Simulation summary

At the HSE06 level, In2PAs (P-4m2) (at 1 GPa) shows a calculated direct band gap of 0.538 eV.
At the HSEsol level, ordered Sc0.5In0.5N (P4/mmm, no. 123) (under 3 GPa pressure) shows a calculated direct band gap of 1.853 eV.
At the HSE06@PBE level, ordered W0.25Mo0.75Te2 (Pmm2, no. 25) (+1.6% isotropic strain within the (010) plane) shows a calculated direct band gap of 1.321 eV.
At the PBEsol level, Cs2ZnSeSO6 (R-3m, no. 166) (+1% isotropic strain within the (0001) plane) shows a calculated direct band gap of 3.456 eV.
According to GW (G0W0@LDA), wurtzite ZnO (P63mc) (-0.5% uniaxial strain along [0001]) has a calculated direct band gap of 2.216 eV. In experiments on unstrained ZnO (P63mc), the band gap is 3.44 eV.
According to GW (G0W0@PBEsol), Ga3PAs2 (P3m1, no. 156) (+0.5% isotropic strain within the (0001) plane) has a calculated direct band gap of 1.147 eV.
At the HSE06 level, a 2D sheet of CuSbBr4 shows a calculated direct band gap of 1.919 eV.
According to PBE0@PBE, AlB2N3 (Fmm2, no. 42) (under 1 GPa pressure) has a calculated direct band gap of 5.587 eV.
At the GW (G0W0@PBE) level, Ba2SnTiO6 (P4/mmm) (+1% uniaxial strain along [100]) shows a calculated direct band gap of 3.519 eV.
At the PBE0 level, ZnCl2 (R-3m) shows a calculated direct band gap of 6.564 eV.
According to HSE06@PBE, MoSeTe (P-3m1, no. 164) (+2% isotropic strain within the (0001) plane) has a calculated direct band gap of 1.629 eV.
At the r2SCAN level, Li7Cu2N3 (R-3m) shows a calculated direct band gap of 0.813 eV.
According to HSE06@PBE, SnZnO2 (P4mm) has a calculated direct band gap of 2.488 eV.
At the HSE06 level, Sr3HfTiO7 (I4mm) shows a calculated direct band gap of 3.668 eV.
At the PBE+D3(BJ) level, Mg3ZnO4 (R-3m) (+0.5% uniaxial strain along [11-20]) shows a calculated direct band gap of 3.322 eV.
At the RPBE level, cadmium metastannate (R32, no. 155) shows a calculated direct band gap of 0.784 eV. Experimentally, CdSnO3 (Pnma) has an optical gap of 3.0 eV (at an unstated temperature).
According to PBE+D3(BJ), ordered CuCl0.5I0.5 (P4mm, no. 99) has a calculated direct band gap of 0.979 eV.
According to LDA, a 2D sheet of scandium trichloride has a calculated direct band gap of 3.793 eV.
According to HSE06@PBE, InGaPAs (P3m1, no. 156) (-3% uniaxial deformation along [0001]) has a calculated direct band gap of 0.773 eV.
At the WC level, MgGaInO4 (Imma, no. 74) shows a calculated direct band gap of 2.198 eV.
At the PBEsol+D3 level, InAl2N3 (Cmc2_1, no. 36) (under uniaxial strain of +1.5% in the [001] direction, other dimensions fixed) shows a calculated direct band gap of 1.504 eV.
At the WC level, WZ indium monophosphide shows a calculated direct band gap of 0.367 eV. As measured, InP (P63mc) has a band gap of 1.42 eV (nanostructure, 300 K, photoluminescence).
At the HSE06@PBE level, NaSnN (P63mc) (-2% uniaxial strain along [0001]) shows a calculated direct band gap of 2.189 eV.
According to HSEsol, K4SbNbO6 (P3, no. 143) has a calculated direct band gap of 3.951 eV.